formula; space group; case; functional; remark; result; measured
H3O6P2Rb; P-1; -; BSE on r2SCAN; -; "X-ray linear dichroism (XLD) at the phosphorus K edge 1.20 Mb; energy of the first P K-edge peak below the conduction band minimum (BSE) 2.8 eV"; -
BiCaLaO6Sr; P21; -; r2SCAN+rVV10; -; computed VBM–CBM gap 3.01 eV; -
Al2MgO4 spinel; -; -; DFT (r2SCAN); -; cell volume per atom 9.4 Å³ per atom; volume = 9.87 Å³/atom (diffraction)
MgCd2Te3 (magnesium cadmium telluride); Cc; -; r2SCAN+rVV10; -; "wavenumber of the lowest optical phonon at the Γ point 29 cm^-1; highest phonon frequency at Γ with the non-analytical term correction 266 cm^-1; average frequency ω_avg of the polar lattice vibrations 136 cm^-1"; -
TlCl2 (thallium chloride); I41/a; -; HSEsol; -; "computed smallest valence-to-conduction band separation at the same k-point 3.38 eV; computed band-gap energy (incl. SOC) 3.25 eV; D_calc 4.92 g/cm3; energy above the convex hull of competing phases -20 meV per atom"; density = 4.64 g/cm³ (scheelite type)
Ba3Cu4As4; C2/m; -; Meep, on r2SCAN; -; "365 nm extinction ratio as a wire-grid polarizer 25.5 dB; wire grid polarizer transmission (365 nm) 66 %"; -
Zr2Se3 (zirconium selenide); R-3; (11-20) surface; DFT (r2SCAN); -; surface energy σ 0.71 J m-2; -
MgPt7; Fm-3m; -; the bands' velocities (r2SCAN, with PBEsol's spin-orbit correction); -; unscreened plasma frequency (r2SCAN, spin-orbit corrected where applicable) 5.68 eV; -
C2CuF6O6S2; P-1; -; r2SCAN+U+rVV10; -; cell volume per atom 12.2 Å³ per atom; volume = 13.02 Å³/atom (diffraction)
ErFe6Al6 intermetallic; Immm; -; DFT (r2SCAN); -; "rigidity modulus 89 GPa; Young's modulus 213 GPa"; -
Mg3Se2Te; Immm; -; r2SCAN+rVV10; -; "orientation-averaged dn/dp 0.39 10⁻³ per GPa; highest photoelastic stress coefficient 7.09 per TPa; maximum acousto-optical figure of merit n⁶p²/(ρv³) for longitudinal sound waves 0.90 10⁻¹⁵ s³/kg; largest Brillouin scattering figure of merit n⁷p²/ρv 23.6 10⁻⁹ m² s/kg"; -
CdIn4I6 (cadmium indium iodide); P4/mnc; -; DFT (r2SCAN); -; B_0 13 GPa; -
Mg2PtSi (magnesium platinum silicide); P63/mmc; (0001) surface; DFT (r2SCAN); -; WF 2.08 eV; -
Ca3Zn2P4 (calcium zinc phosphide); C2/m; -; Boltzmann equation in r2SCAN; without scattering by electrons; "κ_L anisotropy (max/min) at 300 K from the r²SCAN phonon BTE 1.54; 300 K lattice thermal conductivity (LTC) in the lowest-κ direction from r2SCAN Boltzmann transport calculations 3.10 W/(m K); Tr(κ_L)/3 (r2SCAN, T = 300 K) 3.85 W/(m K)"; -
Sr2Ag5Al5 intermetallic; Pmmm; -; linear response in r2SCAN; -; λ 0.40; -
As3H2Mg3NaO12; C2/c; -; r2SCANh; -; "computed smallest valence-to-conduction band separation at the same k-point 5.58 eV; D_calc 3.75 g/cm3; energy above the convex hull of competing phases -17 meV per atom"; -